DFT results

[SevenNet-0 (machine-learned potential)] rock-salt InN in Fm-3m, -0.75% biaxial strain in the (001) plane (remark: without LO-TO splitting): highest phonon wavenumber at q = 0 (without LO–TO splitting) = 301 1/cm; vs measured: InN (F-43m): highest zone-centre phonon 457 cm⁻¹ (film, Raman scattering)
[PET-OMat-S (machine-learned potential)] Mg3Se2Te6Zn5 in R3m (remark: without LO-TO splitting): highest phonon wavenumber at q = 0 (without LO–TO splitting) = 287 1/cm
[MACE-MPA-0 (machine-learned potential)] MgO2Zn in P3m1 (remark: without LO-TO splitting): highest phonon wavenumber at q = 0 (without LO–TO splitting) = 507 1/cm
[DFT (r2SCAN)] BaBiCdF in P4/nmm, -2% uniaxial strain parallel to [001] (remark: without LO-TO splitting): highest phonon wavenumber at q = 0 (without LO–TO splitting) = 213 1/cm
[PET-OMat-S (machine-learned potential)] In3P2Sb in I-4m2, biaxially strained by -1% in the (110) plane (remark: without LO-TO splitting): highest phonon wavenumber at q = 0 (without LO–TO splitting) = 285 1/cm; vs measured: In3P2Sb (alloy, F-43m): highest zone-centre phonon 295 cm⁻¹ (film, room-temperature Raman scattering)
[DFT (r2SCAN)] cubic Laves phase Ir2Y (remark: without LO-TO splitting): highest phonon wavenumber at q = 0 (without LO–TO splitting) = 221 1/cm
[DFT-PBEsol] HgMgS2 in R3m, biaxially strained by +1.5% in the (0001) plane (remark: without LO-TO splitting): highest phonon wavenumber at q = 0 (without LO–TO splitting) = 323 1/cm
[PET-OMAD-S+D3(BJ) (machine-learned potential)] niobium monophosphide in I4_1md, pressure: 6 GPa (remark: without LO-TO splitting): highest phonon wavenumber at q = 0 (without LO–TO splitting) = 427 1/cm; vs measured: NbP (non-centrosymmetric body-centred tetragonal (NbAs type), I41md) at ambient pressure: highest zone-centre phonon 389.2 cm⁻¹ (single crystal, 300 K, polarized micro-Raman)
[PET-OMat-S (machine-learned potential)] Co8Fe3Pd in P2/m (remark: without LO-TO splitting): highest phonon wavenumber at q = 0 (without LO–TO splitting) = 274 1/cm
[DFT-PBEsol] rock-salt lanthanum monosulphide (remark: without LO-TO splitting): highest phonon wavenumber at q = 0 (without LO–TO splitting) = 268 1/cm
[GFN1-xTB (tight binding)] Ge7Si in Amm2 (remark: without LO-TO splitting): highest phonon wavenumber at q = 0 (without LO–TO splitting) = 310 1/cm
[PET-OMat-S (machine-learned potential)] As3Cr4Na4P in Pmm2 (remark: without LO-TO splitting): highest phonon wavenumber at q = 0 (without LO–TO splitting) = 348 1/cm
[DFT (r2SCAN)] AlN3Sc2 in Immm, biaxially strained by +3% in the (001) plane (remark: without LO-TO splitting): highest phonon wavenumber at q = 0 (without LO–TO splitting) = 612 1/cm
[DFT (LDA)] BiNb in I4_1md, biaxially strained by -1.6% in the (001) plane (remark: without LO-TO splitting): highest phonon wavenumber at q = 0 (without LO–TO splitting) = 216 1/cm
[DFT-PBE] AsGaInSb in Pmm2 (remark: without LO-TO splitting): highest phonon wavenumber at q = 0 (without LO–TO splitting) = 213 1/cm
[PET-OMat-S (machine-learned potential)] Li2GaInO4 in C2/m (remark: without LO-TO splitting): highest phonon wavenumber at q = 0 (without LO–TO splitting) = 538 1/cm
[SevenNet-0 (machine-learned potential)] Sc2RuFeO6 in R3 (remark: without LO-TO splitting): highest phonon wavenumber at q = 0 (without LO–TO splitting) = 518 1/cm
[MACE-MPA-0 (machine-learned potential)] MgO6SiSnZn in R3 (remark: without LO-TO splitting): highest phonon wavenumber at q = 0 (without LO–TO splitting) = 660 1/cm
[rev-vdW-DF2] Ag2AsIPb in P3m1 (remark: without LO-TO splitting): highest phonon wavenumber at q = 0 (without LO–TO splitting) = 186 1/cm
[Stillinger-Weber (force field)] CdHg3STe3 in Pmm2, +0.75% uniaxial strain parallel to [100] (remark: without LO-TO splitting): highest phonon wavenumber at q = 0 (without LO–TO splitting) = 325 1/cm
[PBE+D3] trigonal tellurium in P3_121, +2.25% uniaxial strain parallel to [1-100] (remark: without LO-TO splitting): highest phonon wavenumber at q = 0 (without LO–TO splitting) = 128 1/cm; vs measured: unstrained Te (P3121): highest zone-centre phonon 141.2 cm⁻¹ (powder, Raman)
[BLYP+D3] sphalerite zinc telluride, biaxially strained by +2.4% in the (001) plane (remark: without LO-TO splitting): highest phonon wavenumber at q = 0 (without LO–TO splitting) = 174 1/cm; vs measured: unstrained ZnTe (zinc blende, F-43m): highest zone-centre phonon 177 cm⁻¹ (single crystal, 300 K, off-resonance Raman)
[DFT-PBE] HfO4Sn in Cmmm, +1% uniaxial strain parallel to [100] (remark: without LO-TO splitting): highest phonon wavenumber at q = 0 (without LO–TO splitting) = 730 1/cm
[DFT-PBE] CGa2S in P3m1, biaxially strained by +3% in the (0001) plane (remark: without LO-TO splitting): highest phonon wavenumber at q = 0 (without LO–TO splitting) = 615 1/cm
[GFN1-xTB (tight binding)] Ge3Si5 in Pmm2, +1.5% biaxial strain in the (001) plane (remark: without LO-TO splitting): highest phonon wavenumber at q = 0 (without LO–TO splitting) = 421 1/cm
[SevenNet-l3i5 (machine-learned potential)] AlAs2CuMg in Pmmm (remark: without LO-TO splitting): highest phonon wavenumber at q = 0 (without LO–TO splitting) = 262 1/cm
[MACE-MPA-0+D3(BJ) (machine-learned potential)] Sr2HfZrO6 in C2/m (remark: without LO-TO splitting): highest phonon wavenumber at q = 0 (without LO–TO splitting) = 781 1/cm
[PBE+D3(BJ)] Al2SSe in P-6m2 (remark: without LO-TO splitting): highest phonon wavenumber at q = 0 (without LO–TO splitting) = 483 1/cm
[MACE-MPA-0+D3(BJ) (machine-learned potential)] I6Mg2Pb in R3m (remark: without LO-TO splitting): highest phonon wavenumber at q = 0 (without LO–TO splitting) = 294 1/cm
[MACE-MPA-0 (machine-learned potential)] GaInO6Y2 in R3 (remark: without LO-TO splitting): highest phonon wavenumber at q = 0 (without LO–TO splitting) = 584 1/cm
[r2SCAN+D3(BJ)-ATM] Al5GaP6 in P31m, biaxially strained by -0.8% in the (0001) plane (remark: without LO-TO splitting): highest phonon wavenumber at q = 0 (without LO–TO splitting) = 456 1/cm
[MACE-MPA-0 (machine-learned potential)] CoCuAl2 in P4mm (remark: without LO-TO splitting): highest phonon wavenumber at q = 0 (without LO–TO splitting) = 319 1/cm